Simulation summary

compound	symmetry	case	method	remark	top zone-centre optical mode [cm^-1]	lab value
HfZrN2	P4/mmm, tetragonal	-	DFT (PBE)	without LO-TO splitting	508	-
VW2MoSi8	P4/mmm	-	PET-OMat-S (machine-learned potential)	without LO-TO splitting	421	-
WC-type NbN	P-6m2	-0.5% uniaxial strain along [0001]	MACE-MPA-0 (machine-learned potential)	without LO-TO splitting	550	-
Ag3Cu3In2	Pm, monoclinic	-	PET-OMat-S (machine-learned potential)	without LO-TO splitting	179	-
Cs2PbSnCl6	P4/mmm, tetragonal	-	MACE-MPA-0 (machine-learned potential)	without LO-TO splitting	253	-
TiAl2	Cmmm, orthorhombic	uniaxial strain ∥ [010]: -1%	EAM (force field)	without LO-TO splitting	399	-
hexagonal WS2	-	+3% (0001) biaxial strain, out-of-plane dimension fixed	GFN1-xTB (tight binding)	without LO-TO splitting	430	unstrained WS2 (P63/mmc): highest zone-centre phonon = 438.3 cm⁻¹ (powder, 300 K, infrared reflectance)
InAlN2	P3m1, trigonal	-	DFT (PBE)	without LO-TO splitting	689	-
anatase TiO2	I41/amd, tetragonal	uniaxial strain ∥ [001]: -2.4%	rev-vdW-DF2	doubtful: the differences between the cells may be largely numerical noise or rounding; without LO-TO splitting	628	unstrained TiO2 (anatase, I41/amd): highest zone-centre phonon = 639 cm⁻¹ (powder, Raman)
GaAlNSb	R3m	-	PET-OMat-S (machine-learned potential)	without LO-TO splitting	530	-
B2NP	P-6m2, hexagonal	-	rVV10	without LO-TO splitting	1329	-
CsHgAs3O6	R3, rhombohedral	-	DFT (PBEsol)	without LO-TO splitting	799	-
RbBa2PCl2	P-6m2, hexagonal	-	DFT (PBE)	without LO-TO splitting	241	-
β-InSe	-	-	PBE+D3(BJ)	without LO-TO splitting	225	highest zone-centre phonon = 227 cm⁻¹ (micro-Raman at room temperature)
2H-CuGaO2	-	-	DFT (PBE)	without LO-TO splitting	717	CuGaO2 (rhombohedral delafossite, R-3m): highest zone-centre phonon = 729 cm⁻¹ (Raman spectroscopy)
Cu2WS4	-	2D slab, +4% in-plane uniaxial strain perpendicular to the shortest lattice vector, other dimensions fixed	DFT (PBEsol)	without LO-TO splitting	452	-
C15 SrPd2	-	-	DFT (PBEsol)	without LO-TO splitting	221	-
InGaAsSb	Pmm2, orthorhombic	-2.4% equibiaxial strain in (001)	DFT (PBE)	without LO-TO splitting	222	-
SnMgO2	-	2D slab	PET-MAD-S 1.6 (machine-learned potential)	without LO-TO splitting	625	-
Si3C	R3m, rhombohedral	under uniaxial strain of -3% in the [0001] direction, other dimensions fixed	PET-OMAD-S (machine-learned potential)	without LO-TO splitting	764	-
MgCdZnO3	P3m1, trigonal	under uniaxial strain of +4.5% in the [0001] direction, other dimensions fixed	PBE+D3	without LO-TO splitting	547	-
Au2GeO2	C2/c	-	MACE-MPA-0 (machine-learned potential)	without LO-TO splitting	407	-
chalcopyrite CdGeAs2	I-42d, tetragonal	+0.75% equibiaxial strain in (001)	DFT-LDA	without LO-TO splitting	262	unstrained CdGeAs2 (I-42d): highest zone-centre phonon = 273.7 cm⁻¹ (room-temperature micro-Raman)
alpha-quartz GeO2	P3221	at 4.5 GPa	PET-OMat-S (machine-learned potential)	without LO-TO splitting	878	GeO2 (P3121) at ambient pressure: highest zone-centre phonon = 960 cm⁻¹ (Raman)
GeSiO4	Cmmm, orthorhombic	uniaxial strain ∥ [100]: -1.6%	DFT (PBEsol)	without LO-TO splitting	890	-
AcN	P63mc, hexagonal	-	r2SCAN meta-GGA	without LO-TO splitting	390	-
YNbO4	I41/a, tetragonal	constrained to the YVO4 lattice	DFT (PBEsol)	without LO-TO splitting	815	unstrained YNbO4 (M fergusonite (monoclinic), C2/c): highest zone-centre phonon = 815 cm⁻¹ (powder, Raman-active modes only, Raman spectroscopy)
Li2AgCl3	Immm, orthorhombic	+2.4% (100) biaxial strain, out-of-plane dimension fixed	DFT (PBEsol)	without LO-TO splitting	257	-
Mg3CO	Cmme, orthorhombic	-	MACE-MPA-0 (machine-learned potential)	without LO-TO splitting	570	-
Li2TaSbO6	R3	at 3 GPa	DFT (PBE)	without LO-TO splitting	836	-
MgAl3	Cmmm	+3% biaxial strain in the (001) plane, other dimensions held	MEAM (force field)	without LO-TO splitting	299	-
rock salt BaS	Fm-3m, cubic	-	DFT (PBE)	without LO-TO splitting	137	highest zone-centre phonon = 150 cm⁻¹ (infrared reflection TO mode)